[HSE06] GaAl5GeBN8 [P1, No. 1], dopants on nearby sites: computed maximum bandgap in the neighbourhood of the Fermi energy = 1.957 eV, computed gap between the highest occupied and lowest unoccupied levels = 1.350 eV
[DD-RSH-CAM] Ba3TiSn2O9 [P-3m1, No. 164]: computed maximum bandgap in the neighbourhood of the Fermi energy = 5.246 eV, computed gap between the highest occupied and lowest unoccupied levels = 5.246 eV
[r2SCAN] Sc4In2AlN7 [Imm2, No. 44], neutral indium antisite on the scandium site (site 4 of 4), 28-atom simulation cell: computed maximum bandgap in the neighbourhood of the Fermi energy = 1.872 eV, computed gap between the highest occupied and lowest unoccupied levels = 1.872 eV
[PBEsol] AlBAs2 [P-4m2, No. 115], silicon on the boron site, 1 of 8 replaced: computed maximum bandgap in the neighbourhood of the Fermi energy = 0.309 eV, computed gap between the highest occupied and lowest unoccupied levels = 0.000 eV
[HSE06] In3Ga2P2As3 [Cm, No. 8]: computed maximum bandgap in the neighbourhood of the Fermi energy = 0.956 eV, computed gap between the highest occupied and lowest unoccupied levels = 0.956 eV
[HLE17] SrInP [P3m1, No. 156]: computed maximum bandgap in the neighbourhood of the Fermi energy = 1.096 eV, computed gap between the highest occupied and lowest unoccupied levels = 1.096 eV
[DD-r2SCANH] Tl2ReCl6 [Fm-3m, No. 225] (remark: not the ground state): computed maximum bandgap in the neighbourhood of the Fermi energy = 3.752 eV, computed gap between the highest occupied and lowest unoccupied levels = 3.752 eV, max. atomic spin moment m_s = 2.695 μB
[BEEF-vdW] Na6Ca3Ge3Se2Br16 [P1, No. 1], distant dopant pair: computed maximum bandgap in the neighbourhood of the Fermi energy = 1.645 eV, computed gap between the highest occupied and lowest unoccupied levels = 1.645 eV
[HSE06] SrPdPt2O6 [Cmmm, No. 65]: computed maximum bandgap in the neighbourhood of the Fermi energy = 1.623 eV, computed gap between the highest occupied and lowest unoccupied levels = 1.623 eV
[HSE12] CdCN2 (cadmium cyanamide) [R-3m, No. 166], germanium on the carbon site, 1 of 16 replaced: computed maximum bandgap in the neighbourhood of the Fermi energy = 3.307 eV, computed gap between the highest occupied and lowest unoccupied levels = 3.307 eV
[MN15] NiCl2 (nickel chloride) [P6_3mc, No. 186], antimony on the nickel site, 1 of 18 replaced: computed maximum bandgap in the neighbourhood of the Fermi energy = 2.106 eV, net magnetic moment of the simulation cell (spin only) = 33 μB, max. atomic spin moment m_s = 1.577 μB; vs measured: undoped NiCl2 (phase not stated): band gap = 4.7 eV (charge-transfer gap)
[PBEsol] RbCN5O2 [P1, No. 1], phosphorus on the nitrogen site (site 4 of 5), 1 of 20 replaced (remark: doubtful: it relaxed to a cell whose proportions differ from the given one's by over 8%): computed maximum bandgap in the neighbourhood of the Fermi energy = 2.205 eV, computed gap between the highest occupied and lowest unoccupied levels = 2.205 eV
[GW (G0W0 from r2SCAN)] HP2-silicon disulfide: computed maximum bandgap in the neighbourhood of the Fermi energy = 4.436 eV, computed gap between the highest occupied and lowest unoccupied levels = 4.436 eV
[M05] ZrS3 [P21/m], Bi substituting for Zr, 1 in 8: computed maximum bandgap in the neighbourhood of the Fermi energy = 1.702 eV, computed gap between the highest occupied and lowest unoccupied levels = 0.753 eV, net magnetic moment of the simulation cell (spin only) = 1 μB, max. atomic spin moment m_s = 0.152 μB; vs measured: undoped ZrS3 (ZrSe3 type, P21/m): optical gap = 2.2 eV (optical absorption)
[HSE06] Y2S2Se [Immm, No. 71]: computed maximum bandgap in the neighbourhood of the Fermi energy = 2.747 eV, computed gap between the highest occupied and lowest unoccupied levels = 2.747 eV
[HSE06] Sc2S3 [Fddd], In substituting for Sc (site 2 of 2), 1 in 16: computed maximum bandgap in the neighbourhood of the Fermi energy = 2.002 eV, computed gap between the highest occupied and lowest unoccupied levels = 2.002 eV; vs measured: undoped Sc2S3 (Fddd): band gap = 2.8 eV
[HSE06] Sr2La2O5 [Cmce, No. 64], hafnium on the lanthanum site, 1 of 8 replaced: computed maximum bandgap in the neighbourhood of the Fermi energy = 3.316 eV, computed gap between the highest occupied and lowest unoccupied levels = 1.383 eV, net magnetic moment of the simulation cell (spin only) = 1 μB, max. atomic spin moment m_s = 0.294 μB
[r2SCAN] ScVCr2O6 [R3, No. 146], zinc on the chromium site (site 1 of 2), 1 of 8 replaced (remark: doubtful): computed maximum bandgap in the neighbourhood of the Fermi energy = 0.567 eV, computed gap between the highest occupied and lowest unoccupied levels = 0.000 eV
[HSE06] ilmenite-type ZnSnO3 [R-3], W substituting for Zn, 1 in 8: computed maximum bandgap in the neighbourhood of the Fermi energy = 2.084 eV, computed gap between the highest occupied and lowest unoccupied levels = 1.158 eV, net magnetic moment of the simulation cell (spin only) = 2 μB; vs measured: undoped ZnSnO3 (R-3): band gap = 3.7 eV (powder, optical absorption)
[M08-HX] In2AlP2As [P3m1]: computed maximum bandgap in the neighbourhood of the Fermi energy = 3.595 eV, computed gap between the highest occupied and lowest unoccupied levels = 3.595 eV
[LC-ωPBE] Li3LaAt6 [C2], neutral La-on-Li antisite (site 2 of 3), 30-atom cell (remark: doubtful): computed maximum bandgap in the neighbourhood of the Fermi energy = 4.609 eV, computed gap between the highest occupied and lowest unoccupied levels = 4.609 eV
[r2SCAN] Ca2OsInO6 [P2_1/c, No. 14], neutral calcium vacancy, 40-atom simulation cell (remark: not the ground state): computed maximum bandgap in the neighbourhood of the Fermi energy = 0.542 eV, computed gap between the highest occupied and lowest unoccupied levels = 0.000 eV
[HSE06] NaIn2GaI4 [P2/m, No. 10]: computed maximum bandgap in the neighbourhood of the Fermi energy = 1.866 eV, computed gap between the highest occupied and lowest unoccupied levels = 1.866 eV
[r2SCAN] Ga3AlP3As [Pmm2, No. 25], lead on the aluminum site, 1 of 4 replaced: computed maximum bandgap in the neighbourhood of the Fermi energy = 0.798 eV, computed gap between the highest occupied and lowest unoccupied levels = 0.000 eV
[HSE06] K2BaThS4 [P2/m], neutral Ba interstitial, 32-atom cell (remark: doubtful: a hybrid seldom loses a moment, so this one has probably kept a false state from its start): computed maximum bandgap in the neighbourhood of the Fermi energy = 3.026 eV, computed gap between the highest occupied and lowest unoccupied levels = 0.000 eV, net magnetic moment of the simulation cell (spin only) = 0.000 μB, max. atomic spin moment m_s = 0.000 μB
[N12] RbScIn2Cl6 [R3, No. 146], neutral interstitial chlorine, 30-atom simulation cell: computed maximum bandgap in the neighbourhood of the Fermi energy = 1.419 eV, computed gap between the highest occupied and lowest unoccupied levels = 0.000 eV
[GAM] Na2H2Ni3P2O10 [P-1, No. 2], sulfur on the oxygen site (site 3 of 4), 1 of 20 replaced: computed maximum bandgap in the neighbourhood of the Fermi energy = 0.579 eV, computed gap between the highest occupied and lowest unoccupied levels = 0.579 eV
[DD-r2SCANH] BaNiO3 (barium nickelate) [P6_3mc, No. 186], phosphorus on the nickel site, dopant: P, 25%: computed maximum bandgap in the neighbourhood of the Fermi energy = 1.480 eV, net magnetic moment of the simulation cell (spin only) = 1 μB, max. atomic spin moment m_s = 1.059 μB
[RS-DDH] ordered SnS1.6Se0.4 [P-3m1, No. 164]: computed maximum bandgap in the neighbourhood of the Fermi energy = 1.612 eV, computed gap between the highest occupied and lowest unoccupied levels = 1.612 eV; vs measured: SnS1.6Se0.4 (alloy, P-3m1): optical gap = 1.9 eV (300 K, piezoreflectance)
[HSE06] ZnS (zinc sulfide) [P3m1, No. 156]: computed maximum bandgap in the neighbourhood of the Fermi energy = 3.427 eV, computed gap between the highest occupied and lowest unoccupied levels = 3.427 eV; vs measured: ZnS (zincblende, F-43m): band gap = 3.54 eV (300 K, direct)
[r2SCAN-L] pseudobrookite-type aluminum titanate, tin on the aluminum site, 1 of 12 replaced: computed maximum bandgap in the neighbourhood of the Fermi energy = 3.128 eV, computed gap between the highest occupied and lowest unoccupied levels = 0.000 eV
[r2SCAN+D4] Ga2Se2Te [I41md], Sb substituting for Se, 1 in 12: computed maximum bandgap in the neighbourhood of the Fermi energy = 1.298 eV, computed gap between the highest occupied and lowest unoccupied levels = 0.000 eV